Simulation summary

compound	symmetry	system	functional	volume [Å3/atom]	experimental value
GaIn2N4Sc	C2/m	-1.5% biaxial strain in the (010) plane	DFT (PBEsol)	11	-
MnP-type PW	-	-	DFT (r2SCAN)	15	volume = 14.39 Å³/atom (diffraction)
Al3PSb2	P3m1	+1.6% uniaxial strain along [0001]	DFT (r2SCAN)	27	-
BrCsF	I4/mmm	-	DFT (LDA)	28	-